AgHg$_2$AlSe$_4$ (space group I$\bar{4}$2m) by SevenNet-l3i5 (machine-learned potential) (remark: without LO-TO splitting) -> top zone-centre optical mode 321 cm⁻¹
h-BN (space group P63/mmc) by r²SCAN+rVV10 (remark: doubtful: differences from other cells or methods may come from unequal k-meshes, smearings or other settings; without LO-TO splitting) -> top zone-centre optical mode 1371 cm⁻¹; vs measured: highest zone-centre phonon = 1366 cm⁻¹ (hexagonal, AA' stacking, Raman spectroscopy)